Q: What does DFT-HSE06 give for Mg2VN3 (space group Cmc2_1)?
A: The theoretical band gap is 3.06 eV.

Q: What does r²SCANh give for CaSnO3 (space group Pnma)?
A: The theoretical band gap is 4.18 eV.
Measurements on it find an optical gap of 4.44 eV (at an unstated temperature).

Q: What does r²SCAN+U give for VSiO3 (space group C2/c)?
A: The free path beyond which half of the heat is carried at 300 K by the Boltzmann equation in r2SCAN+U is 85.1 nm and the share of the heat-carrying phonons' scattering that is by four-phonon collisions at 300 K by the Boltzmann equation in r2SCAN+U is 3.0 %.

Q: What does DFT-r2SCAN give for MgMn6Sn6 (space group P6/mmm)?
A: The magnetic moment is 0.00 μB per atom.